compound & space group & case & method & remark & work function Φ [eV] & experimental value \\
\hline
Hf4PtCd & - & slab cut parallel to the (100) plane, ~12 Å thick ({001} of the parent tetragonal lattice), outermost Hf replaced by Zr & DFT-PBE & - & 3.97 & - \\
TaWMo & I4mm & (110) surface, 6.7 Å film & DFT-PBEsol & - & 4.78 & - \\
(10-10) AgPd2AuSn2 surface & P-3m1 & 16.1 Å thick & DFT-r2SCAN & doubtful: the cells may differ in a second way, such as a distortion that only some of them made, so their differences needn't come from the stated change & 4.64 & - \\
(100) SrAl4 surface & I4/mmm & 6.6 Å thick & DFT-PBE & - & 3.46 & SrAl4 (body-centred tetragonal, I4/mmm): work function = 3.05 eV (film, (001) face, UPS secondary electron cutoff) \\
(100) TiAl surface & P4/nmm & 5.6 Å thick & DFT-PBEsol & - & 3.66 & - \\
(101) SrCo2As2 surface & I4/mmm & 3.8 Å thick & AM05 & - & 4.30 & - \\
(11-20) NiTeSe surface & P3m1 & 9.2 Å thick & r²SCAN+rVV10 & - & 4.90 & - \\
(10-10) MoCrC2 surface & P-3m1 & 7.3 Å thick & DFT-PBEsol & doubtful & 4.68 & - \\